Calculated properties

We ran MACE-MPA-0+D3(BJ) (machine-learned potential) on Ga₂SeS (P6₃mc) and found that its volume is 24 Å³/atom.
We ran DFT-LDA on Ca2CuO2Cl2 (I4/mmm) and found that its volume is 15 Å³/atom. Experimentally, it has a volume of 15.99 Å³/atom (diffraction).
We ran DFT (PBEsol) on LaAgSb2 (P4/nmm) and found that its density is 7.979 g/cm³, its mean distance to the nearest neighbour is 3.004 Å, its lattice constant a is 4.378 Å, its lattice constant c is 10.65 Å and its mean distance from the La site to its 12 nearest neighbours is 3.376 Å. As measured, LaAgSb2 (P4/nmm) has a = 4.391, c = 10.848 Å (tetragonal ZrCuSi2-type, powder XRD).
We ran Tersoff (force field) on B4 ZnO ((0001)-plane biaxial strain: -0.8%) and found that its volume is 12 Å³/atom. Experiment gives unstrained ZnO (P63mc) a volume of 11.90 Å³/atom (293 K, diffraction).